Simulation summary

GaNiSi (#216)
functional: DFT (r2SCAN)
shear modulus: 54 GPa
elastic modulus: 144 GPa

La7YO12 (P3m1), (01-11) surface
functional: DFT (r2SCAN)
surface formation energy: 0.91 J/m²

NiIn2 (I4/mcm)
functional: DFT (r2SCAN)
bulk elastic modulus: 80 GPa

Ca2Ni9Zn8 (R-3m)
functional: DFT (r2SCAN)
bulk elastic modulus: 123 GPa

TiO(NO3)2 (Fdd2)
functional: hybrid DFT (HSE06)
magnetization M: 0.00 μB/atom

Au₄Li₃ (#148)
functional: DFT (r2SCAN)
V/N: 15.4 Å3/atom

SrAg2V4O12 (P4/nbm)
functional: DFT (r2SCAN)
V/N: 14.5 Å3/atom

Al₃Ca(30-31) (#194)
functional: r2SCAN+rVV10
work function Φ: 3.37 eV

CoFe₃Li₄O₈ (#51)
functional: DFT (r2SCAN)
crystallographic density D_x: 4.53 g/cm^3
energy of cohesion: 4.81 eV per atom

CdFePt₂ (#139)
functional: DFT (r2SCAN)
bulk elastic modulus: 188 GPa

Ni5Sb4O15 (P-3)
functional: hybrid DFT (HSE06)
theoretical energy band gap: 1.44 eV

CMgO₃ (#62)
functional: r2SCAN+rVV10
formation energy per atom: -2.22 eV per atom
experiment: CMgO3 (R-3c): formation enthalpy -1095.8 kJ/mol (298 K)

AlSiSr₂(0001) (#160)
functional: r2SCAN+rVV10
surface formation energy: 0.40 J/m²

Hf₂O₆Th (#14)
functional: hybrid DFT (HSE06)
magnetization M: 0.00 μB/atom

AgF₄Na(100) (#140)
functional: r2SCAN+rVV10
surface formation energy: 0.42 J/m²

Al₃SbTe₃ (#164)
functional: r2SCAN+rVV10
formation energy per atom: -0.37 eV per atom

GeMgO₆Y₂ (#14)
functional: G₀W₀@r2SCAN
theoretical E_g^G₀W₀: 7.52 eV

La10O10TeSe4 (P-3m1), (01-15) surface
functional: DFT (r2SCAN)
surface formation energy: 0.53 J/m²

HfO₁₂Sn₄Zr₃ (#7)
functional: DFT (r2SCAN)
shear modulus: 35 GPa
elastic modulus: 84 GPa

DyInPd (#189)
functional: DFT (r2SCAN)
V/N: 21.6 Å3/atom

rutile-type ZrO2 (P42/mnm)
functional: hybrid DFT (HSE06)
theoretical energy band gap: 5.21 eV
experiment: ZrO2 (phase not stated): band gap 5.8 eV (gate oxide)

BaCa(CO3)2 (P21/m)
functional: DFT (r2SCAN)
bulk elastic modulus: 64 GPa
experiment: bulk modulus 57 GPa (barytocalcite, monoclinic, single crystal, 300 K, high-pressure single-crystal and powder XRD)

O₁₃Sr₅V₃ (#174)
functional: r2SCAN+U
formation energy per atom: -2.99 eV per atom

BaFLiTe(102) (#129)
functional: DFT (r2SCAN)
surface formation energy: 0.40 J/m²